Computed values

When CsCl-type NdTl is calculated with r2SCAN, the volume is 29 Å³ per atom. Experimentally, NdTl (Pm-3m) has a volume of 28.49 Å³/atom (diffraction).